- W6S3O (Amm2): HSE06 calculated Eg 0.00 eV
- Cu2HgSiSe2Te2 (Aem2): r²SCAN mass per unit volume 6.267 g/cm³, mean nearest-neighbour distance 2.460 angstrom, a-axis length 8.424 angstrom, unit-cell parameter b 8.346 angstrom, cell parameter along the c axis 11.59 angstrom
- Ba6AlSnSb (P-6): PET-OMat-S (machine-learned potential) elastic stiffness c44 13.97 GPa, ν_VRH 0.285, longitudinal sound speed in the polycrystalline material 2.772 km s⁻¹, transverse elastic wave velocity in the polycrystal 1.520 km s⁻¹, Debye temperature from elastic wave velocities 142.4 K
- CH2P4 (P1): r2SCAN+D3(BJ) ΔHf 0.25 eV per atom
- Ga2F3 (C2/m): HSE06 calculated Eg 2.90 eV
- cadmium metagermanate perovskite: BLYP (remark: doubtful: it includes the strain energy of another functional's geometry) ΔHf -1.16 eV per atom
- Ba3SnS4 (P4/mmm): BEEF-vdW electron band mass 0.25 m0
- Mo2Ag3Co3 (Amm2), -1.5% uniaxial strain along [010]: PBEsol V/N 13.9 Å³ per atom
- MoSi4C5 (R3m), -1% biaxial strain in the (0001) plane: LDA mean density of states in a window of roughly ±0.2 eV centred on EF 0.147 states/eV per atom
- Co2PtNi (P4/mmm): PET-OMat-S (machine-learned potential) Hill-averaged shear modulus GH 100.6 GPa, E_Hill 254.8 GPa, elastic stiffness c11 269.6 GPa, elastic stiffness c12 158.1 GPa, elastic stiffness c13 128.1 GPa, elastic stiffness c33 270.9 GPa
- Sc3CoGa3Ge2 (P-62m), -0.75% uniaxial strain along [1-100]: HSE12s V/N 16.6 Å³ per atom
- CoNiMn2 (P-6m2): r2SCAN+rVV10 (remark: doubtful: the run may have ended in a false, metastable or unconverged electronic or spin state) mean density of states in a window of roughly ±0.2 eV centred on EF 1.362 states/eV per atom
- UFe2Ge2 (I4/mmm), +2% uniaxial strain along [001]: PBEsol a-axis length 3.963 angstrom, cell parameter along the c axis 9.659 angstrom, mass per unit volume 10.84 g/cm³, mean nearest-neighbour distance 2.455 angstrom, minimum distance from Fe to its nearest neighbors 2.303 angstrom, distance from Fe to its farthest first-shell neighbor 2.303 angstrom; vs lab value: unstrained UFe2Ge2 (ThCr2Si2 type, I4/mmm): a = 4.024, c = 9.964 Å
- VSnSe3Te (C2/m), on the lattice of VPtSe3Te: SOGGA mean density of states in a window of roughly ±0.4 eV centred on EF 0.619 states/eV per atom, DOS spin polarization near EF 28.08 %, maximum site-projected spin moment 0.868 Bohr magnetons
- KCdCl2Br (P4/mmm): PET-OMAD-S+D3(BJ) (machine-learned potential) V/N 28.0 Å³ per atom
- La3Fe2Co6Ni (R-3m): PBEsol+DMFT largest long-lived d-shell local moment in the paramagnetic state 1.953 Bohr magnetons, largest instantaneous d-shell moment m_inst 2.426 Bohr magnetons
- silver indium sulfide (P3m1), on the lattice of AgInSe2: LDA (remark: doubtful: the average over energy may be far from the value at the Fermi level itself, and can even change the other way) mean density of states in a window of roughly ±0.2 eV centred on EF 0.207 states/eV per atom
- MnFe3Ni8 (Fmmm), +1.5% shear strain between [001] and [010]: EV93 mean density of states in a window of roughly ±0.4 eV centred on EF 0.862 states/eV per atom, DOS spin polarization near EF -45.13 %, maximum site-projected spin moment 3.132 Bohr magnetons
- La2RhNiB2N2 (P-4m2): PET-OMat-S (machine-learned potential) (remark: without LO-TO splitting) highest Γ-point phonon frequency 936 cm-1
- rhombohedral graphite (C) (R-3m), +2% uniaxial strain along [0001]: r2SCAN+rVV10 strain-induced change in total energy 0.307 meV/atom, uniaxial stress σ (positive in tension) 0.755 GPa
- Ti5Mn4Co (P4/mmm): PET-OMat-S (machine-learned potential) ΔHf -0.33 eV per atom
- Sr2SH2 (I4/mmm): HSE06 calculated minimum direct band gap 3.681 eV, median energy of optical excitations 7.424 eV
- CeAgCd2 (Pm-3m): r²SCAN calculated Eg 0.00 eV
- InNbF5 (Imma): PBEsol ΔHf -2.58 eV per atom
- m-hafnia: PET-OMAD-S (machine-learned potential) V/N 11.3 Å³ per atom; vs lab value: volume 11.53 Å³/atom (diffraction)
- Li4RuO4 (I4/m): LDA mean density of states in a window of roughly ±0.2 eV centred on EF 0.341 states/eV per atom, DOS spin polarization near EF 81.85 %, maximum site-projected spin moment 1.760 Bohr magnetons
- Ca8Te3SeH8 (C2/m): PBEsol mean Ca-site bond distance (CN = 4) 2.283 angstrom
- C4H12F4O2S2Sn2 (P-1): HISS+SOC calculated Eg 5.48 eV
- Ga7P2As2Sb3 (R3m), on the lattice of In7P2As2Sb3: r²SCAN mean nearest-neighbour distance 2.626 angstrom, mean Ga-site bond distance (CN = 4) 2.707 angstrom
- Nb2WS2Se4 (P3m1): LDA mean density of states in a window of roughly ±0.2 eV centred on EF 0.605 states/eV per atom
- Cd3N (P-6m2): RPA@PBEsol (remark: doubtful: it includes the strain energy of another functional's geometry) ΔHf 0.52 eV per atom
- InAl3As2Sb2 (P3m1): PET-MAD-S 1.6 (machine-learned potential) Hill-averaged shear modulus GH 29.15 GPa, E_Hill 74.72 GPa, elastic stiffness c11 95.58 GPa, elastic stiffness c12 39.48 GPa, elastic stiffness c13 30.66 GPa, elastic stiffness c33 122.0 GPa